Calculations on BiO6Pb2Sc (Amm2) (keeping the ScPb2NbO6 lattice) with GGA-PBE yield a computed E_g of 0.0 eV. Calculations on IrW (P4/nmm) with LDA yield a computed E_g of 0.0 eV. With GGA-PBE, we obtain for S3SeSnW (P3m1) a computed E_g of 0.0 eV. Calculations on AsGa2N (P3m1) (-1.2% equibiaxial strain in (0001)) with GGA-PBE yield a computed E_g of 0.0 eV. With GGA-PBE, we obtain for O4Rh3 (Fd-3m) a computed E_g of 0.0 eV. With r²SCAN, we obtain for GeO8Si2Sn (Cmm2) a computed E_g of 3.3 eV. Experimentally, La2O3 (P-3m1) has a band gap of 6.0 eV (indirect, approximate). With HSE06@PBE, we obtain for hexagonal La2O3 (P-3m1) a computed E_g of 5.7 eV. With GLLB-SC, we obtain for Zn5SeTe4 (I-4) a computed E_g of 2.1 eV. With GGA-PBE, we obtain for Sb2W (Pnnm) a computed E_g of 0.0 eV. With AM05, we obtain for F8Mn3Ni (P2/m) a computed E_g of 0.6 eV. With GGA-PBE, we obtain for Y3Ni6Si2 (Im-3m) (+2.4% uniaxial strain along [111], other dimensions held) a computed E_g of 0.0 eV. Calculations on Ba2MoO6Zn (Fm-3m) (at a pressure of 8 GPa) with GGA-PBEsol yield a computed E_g of 2.1 eV. With GGA-PBE, we obtain for a sheet of CdP2SnS6 a computed E_g of 1.9 eV. Experimentally, unstrained BaZrO3 (perovskite, Pm-3m) has a band gap of 5.0 eV (powder, optical spectroscopy). Calculations on BaZrO3 (Cmmm) (on the lattice of PbZrO3) with HSE06@PBE yield a computed E_g of 4.9 eV. With HSE, we obtain for CoSe (cobalt monoselenide) (P6_3/mmc) (at a pressure of 3 GPa) a computed E_g of 0.0 eV. Measurements on Zn2SiO4 (willemite, R-3) find a band gap of 5.4 eV. With AM05, we obtain for zinc orthosilicate phase II a computed E_g of 2.8 eV. Calculations on GeO4Sn (Cmmm) with AM05 yield a computed E_g of 1.0 eV. Calculations on δ′-dititanium nitride (+1.5% equibiaxial strain in (001)) with r²SCAN yield a computed E_g of 0.0 eV. Calculations on Ba2HfO6Zr (Fm-3m) with HSE06@PBE yield a computed E_g of 5.2 eV. Calculations on Se2TaTe2Y (P-6m2) with r²SCAN yield a computed E_g of 0.0 eV. With HSE06@PBE, we obtain for HfO8Si2Sn (Imm2) a computed E_g of 4.8 eV. Measurements on unstrained InP (zincblende, F-43m) find a band gap of 1.34 eV (300 K, direct). Calculations on zinc-blende indium(III) phosphide (-0.5% [110] uniaxial strain) with GW (G₀W₀@PBE) yield a computed E_g of 1.3 eV. With HSE, we obtain for GeO8Pb2Si (Cmm2) (+1.5% equibiaxial strain in (010)) a computed E_g of 0.9 eV. With GGA-PBE, we obtain for Cd2SSe (Pm) a computed E_g of 0.8 eV.